At the DFT (PBEsol) level, TaCo in P-6m2 shows a V/N of 14 A^3/atom.

At the DFT (PBEsol) level, Cs2MoNaF6 in Fm-3m ((111) plane strained biaxially by +2.4%) shows a magnetic moment per atom of 0.3 μB/atom.

According to r²SCAN0, Rb5AuSe3 in P-62m has a calculated min. direct gap of 2.310 eV.

According to DFT (r2SCAN), VCo2Ge in Fm-3m (under 8 GPa) has a magnetic moment per atom of 0.8 μB/atom.

At the MACE-MPA-0 (machine-learned potential) level, CsInOS in Pmm2 shows a V/N of 28 A^3/atom.

At the DFT (PBEsol) level, Au2CoSn in Fm-3m (at the lattice parameters of Au2PdSn) shows a calculated energy gap of 0.0 eV.

According to DFT (r2SCAN), AgAu2In3 in P3m1 has an electronic density of states near the Fermi level (within about 0.2 eV) of 0.398 states/eV per atom.

According to PET-OMat-S (machine-learned potential), BaPbSn2O6 in P4/mmm (ordered, space group P4/mmm, 67% unlike pairs) has a V/N of 14 A^3/atom.

According to MACE-MPA-0 (machine-learned potential), FeNiB in Amm2 has a lowest zone-centre optic mode frequency (negative when imaginary) of 113.5 1/cm.

According to PBE+U, BaYMn2O5 in P4/nmm has a V/N of 14 A^3/atom. Experiment gives it a volume of 13.08 Å³/atom (diffraction).

According to MACE-MPA-0 (machine-learned potential), Mg4GeSiO8 in P3m1 has an E_form of -2.7 eV per atom.

According to MACE-MPA-0 (machine-learned potential), AuAg8In2Sb in Amm2 (remark: without LO-TO splitting) has a maximum zone-center phonon frequency (no LO-TO splitting) of 132 1/cm.

According to DFT (PBE), Sr2MnVO6 in P4/mmm has an E_form of -2.5 eV per atom.

According to PET-OMat-S (machine-learned potential), Cu2CoAl in P3m1 (remark: without LO-TO splitting) has a maximum zone-center phonon frequency (no LO-TO splitting) of 334 1/cm.

According to MACE-MPA-0 (machine-learned potential), LaLuIn2O6 in R32 has a V/N of 14 A^3/atom.

According to rSCAN, Ba2TiVO6 in P4/mmm has a magnetic moment per atom of 0.1 μB/atom.

At the DFT-LDA level, a sheet of SnSe (remark: doubtful) shows an IP of 5.8 eV.

According to Stillinger-Weber (force field), Zn3S2Te in I-4m2 (-1.5% biaxial strain in the (001) plane) has a strain energy of 4.536 meV/atom and an average in-plane stress (tensile positive) of -2.124 GPa.

At the DFT (PBEsol) level, SnPb3S4 in Pm-3m (remark: without LO-TO splitting) shows a maximum zone-center phonon frequency (no LO-TO splitting) of 130 1/cm.

According to PET-OMat-S (machine-learned potential), MoCo3GeSi3 in R3 has a K_0 of 171 GPa.

According to PET-OMat-S (machine-learned potential), Cr4AlGeC2 in P-6m2 has a V/N of 11 A^3/atom.

According to PET-OMat-S (machine-learned potential), SiO2 in P41212 (at 4 GPa) has a V/N of 13 A^3/atom. As measured, SiO2 (P41212) at ambient pressure has a volume of 14.11 Å³/atom (10 K, diffraction).

At the DFT (PBE) level, PdNi9Al2 in P4/mmm (biaxially strained by -3% in the (001) plane, cell otherwise fixed) shows a calculated energy gap of 0.0 eV.

According to DFT (PBE), WC-type NbN in P-6m2 (+2% uniaxial strain along [0001]) has an electronic density of states near the Fermi level (within about 0.2 eV) of 0.102 states/eV per atom.

At the DFT (PBEsol) level, TiSi in Fm-3m shows an electronic density of states near the Fermi level (within about 0.2 eV) of 0.301 states/eV per atom, an average Fermi velocity of 3.503 10⁵ m/s and a structural energy difference relative to the Cmmm form of 132.8 meV/atom.

According to DFT (PBE), In5Sb3Bi2 in R3m has an E_form of -0.1 eV per atom.

At the DFT-LDA level, RuNiGe2 in P21 (under 8 GPa) shows a DOS at the Fermi level of 0.149 states/eV per atom.

At the PET-MAD-S 1.6 (machine-learned potential) level, Y4PS3 in Pm-3m shows a V/N of 22 A^3/atom.

At the r²SCAN+SOC level, In2B4N3Sb3 in P3m1 shows an electronic density of states near the Fermi level (within about 0.4 eV) of 0.169 states/eV per atom.

According to rSCAN, MnAu in C2/m (-1.5% biaxial strain in the (100) plane, other dimensions held) has a magnetic moment per atom of 0.0 μB/atom.

At the DFT (PBE) level, Hf2V2Si3Ge in Pm (on the lattice of Hf2Ti2Si3Ge) shows an electronic density of states near the Fermi level (within about 0.2 eV) of 0.719 states/eV per atom.

At the revPBE level, HgZnGa4S8 in C2 (under 1.5 GPa) shows a m_e* of 0.22 m₀.